We ran PBEsol on GaNi$_{9}$Sc$_{2}$ in P4/mmm, No. 123 ((001) plane strained biaxially by +1.2%) and found that its cell volume per atom is 11.9 Å³/atom.
We ran LDA on tricesium hexafluoroscandate in Fm$\bar{3}$m, No. 225 and found that its cell volume per atom is 20.4 Å³/atom.
When InAl$_{2}$P$_{2}$Bi in Imm2, No. 44 is calculated with LDA, the cell volume per atom is 24.7 Å³/atom.
When GaIn$_{2}$La$_{6}$Ge in F222, No. 22 is calculated with r2SCAN+SOC, the cell volume per atom is 30.2 Å³/atom.
We ran WC on GaCr$_{2}$Ta in P4/mmm, No. 123 and found that its cell volume per atom is 13.8 Å³/atom.
When CoPTe in P2$_{1}$3, No. 198 is calculated with PET-OMAD-S (machine-learned potential), the cell volume per atom is 16.1 Å³/atom.
We ran SevenNet-0 (machine-learned potential) on Ni$_{4}$Ca$_{4}$Si$_{3}$Ge in R3, No. 146 and found that its cell volume per atom is 19.6 Å³/atom.
We ran r2SCAN+rVV10 on Re$_{2}$O$_{2}$BrCl$_{3}$ in C2, No. 5 and found that its cell volume per atom is 19.3 Å³/atom.
When Ag$_{2}$TeCl$_{6}$ in R$\bar{3}$, No. 148 ((11$\bar{2}$0) plane strained biaxially by +0.5%) is calculated with PET-OMAD-S+D3(BJ) (machine-learned potential), the cell volume per atom is 23.5 Å³/atom.
We ran EAM (force field) on Pd4Mg3Al in P4/mmm (P4/mmm order with 33% unlike pairs) and found that its cell volume per atom is 17.6 Å³/atom.
When CuCo$_{3}$ in Pmmn, No. 59 is calculated with PBEsol, the cell volume per atom is 10.6 Å³/atom.
When Al$_{3}$Ni$_{2}$ in I4/mmm, No. 139 is calculated with AM05, the cell volume per atom is 12.5 Å³/atom.
We ran MACE-MPA-0 (machine-learned potential) on B2 AlPd in Pm$\bar{3}$m, No. 221 and found that its cell volume per atom is 14.4 Å³/atom.
When AgAu$_{2}$La$_{8}$ in C2/m, No. 12 is calculated with PBEsol, the cell volume per atom is 29.6 Å³/atom.
When Ni$_{2}$La$_{3}$S$_{6}$ in I4/mmm, No. 139 is calculated with HSE06, the cell volume per atom is 22.0 Å³/atom.
When CuFeAg$_{2}$P$_{2}$O$_{8}$ in P$\bar{4}$, No. 81 (uniaxial strain ∥ [001]: +1.5%) is calculated with r2SCAN, the cell volume per atom is 13.4 Å³/atom.
We ran PBEsol on Pt2AuSn4 in R-3m and found that its cell volume per atom is 21.7 Å³/atom.
When RbPbIBr2 in Cmc21 is calculated with HSE06, the cell volume per atom is 40.2 Å³/atom.
When Bi$_{2}$MgO$_{4}$ in C2/m, No. 12 (P = 4.5 GPa) is calculated with r2SCAN, the cell volume per atom is 13.5 Å³/atom.
When K$_{3}$TeO$_{3}$F$_{3}$ in R3, No. 146 ((0001) plane strained biaxially by +3%) is calculated with PBEsol, the cell volume per atom is 17.6 Å³/atom.
We ran rVV10 on C5H8Te3 in C2/c (at 6 GPa) and found that its cell volume per atom is 11.6 Å³/atom.
We ran MACE-MPA-0 (machine-learned potential) on dimanganese trisulfide in R$\bar{3}$c, No. 167 and found that its cell volume per atom is 16.3 Å³/atom.
When Sn$_{2}$NiAuCu in P3m1, No. 156 is calculated with SG4, the cell volume per atom is 17.2 Å³/atom.
When KMg2Zn2Bi3 in R-3m is calculated with r2SCAN, the cell volume per atom is 30.1 Å³/atom.
We ran PET-OMat-S (machine-learned potential) on Ni$_{3}$Pt$_{3}$Co$_{2}$ in Cm, No. 8 and found that its cell volume per atom is 12.9 Å³/atom.
We ran MS-B86bl on FePt2Ni in Pmmm and found that its cell volume per atom is 13.3 Å³/atom.
We ran MACE-MPA-0 (machine-learned potential) on CoIrCaSi$_{2}$ in F222, No. 22 (chemically ordered, F222) and found that its cell volume per atom is 16.0 Å³/atom.
When strontium monosulfide in Pm$\bar{3}$m, No. 221 is calculated with SevenNet-l3i5 (machine-learned potential), the cell volume per atom is 24.6 Å³/atom. In the lab, SrS (Fm-3m) shows a volume of 27.27 Å³/atom (diffraction).
When calcium disulphide in Pna2$_{1}$, No. 33 is calculated with OFR2, the cell volume per atom is 21.9 Å³/atom.
When C$_{8}$H$_{20}$AsLiO$_{4}$ in C2/c, No. 15 (P = 6 GPa) is calculated with SevenNet-l3i5+D3(BJ) (machine-learned potential), the cell volume per atom is 6.5 Å³/atom.
We ran LDA on Y$_{2}$S$_{2}$Te in P$\bar{3}$m1, No. 164 and found that its cell volume per atom is 24.8 Å³/atom.
When MnTe in F-43m (+0.75% biaxial strain in the (111) plane) is calculated with PBEsol, the cell volume per atom is 30.6 Å³/atom. In experiments on unstrained MnTe (P63/mmc), the volume is 24.89 Å³/atom (diffraction).